DFT results

HfTi3CrC5 (R3m) by OFR2 => theoretical band gap 0.00 eV
Na4TiVF10 (C2/m) by MACE-MPA-0 (machine-learned potential) (remark: without LO-TO splitting) => top zone-centre optical mode 516 cm⁻¹
IrPdGe (P4/nmm) by r2SCAN => mean atomic volume 15.8 Å³ per atom
Sr2ZrSnO6 (P21/c) by rigid-ion Morse (force field) => bulk elastic modulus 152 GPa
C12H8Br2CuN4 (P-1) by r2SCAN+D3(BJ) => lattice parameter a 7.019 Å, b 7.078 Å, c 7.932 Å, ρ 2.261 g/cm3, ⟨dNN⟩ 1.269 Å
AgZnAs (P63mc) by PBEsol => mean atomic volume 19.8 Å³ per atom
SrPd2SnP (I4mm), -1.2% equibiaxial strain in (001) by PBEsol => mean atomic volume 19.9 Å³ per atom
VPt3 (I4/mmm), constrained to the VAg3 lattice by HSE06 => magnetization M 0.34 μB per atom [experimental value: unstrained VPt3 (I4/mmm): saturation moment per atom 0.025 μB (4.2 K, high-field magnetization to 150 kOe)]
RuNi3Co2 (P3m1) by LDA (remark: doubtful: it includes the strain energy of another functional's geometry) => heat of formation 0.13 eV atom⁻¹
NaMg2InSe4 (Aem2) by PET-MAD-S 1.6+D3(BJ) (machine-learned potential) => Hill-averaged shear modulus GH 12.06 GPa, E_VRH 32.91 GPa, maximum zone-centre vibrational frequency of the computational cell 312.6 cm⁻¹, energy per atom referenced to the I-42m atomic arrangement 17.33 meV/atom, polycrystalline Poisson's ratio ν (Hill average) 0.365, vL (polycrystal) 3.879 km/s
lead disulfide (PbS2) (P4/nmm), constrained to the NpS2 lattice by AM05 => density of states N(E) averaged over approximately EF ± 0.2 eV 0.525 states/eV per atom
PbSnZnSe3 (I4mm), at 4 GPa by PBEsol => mean atomic volume 23.3 Å³ per atom
SnSb3 (R-3m) by PET-MAD-S 1.6 (machine-learned potential) => mean atomic volume 30.9 Å³ per atom
Hf3Ga3Al2 (Pmmm) by PET-OMAD-S (machine-learned potential) => heat of formation -0.44 eV atom⁻¹
IrCu2Ni (I4/mmm), -1.6% biaxial strain in the (100) plane by PBEsol => density of states N(E) averaged over approximately EF ± 0.2 eV 1.524 states/eV per atom, average band velocity magnitude at EF 1.857 10⁵ m/s, spin polarization ratio near the Fermi energy -32.82 %, largest atomic spin magnetic moment 0.367 μB, strain energy Es 3.076 meV/atom, average in-plane stress (tensile positive) -2.754 GPa
TiBr2I2 (Cmmm), +5.4% shear strain between [001] and [100] by HSE06+D3 (remark: doubtful) => me* 0.68 m_0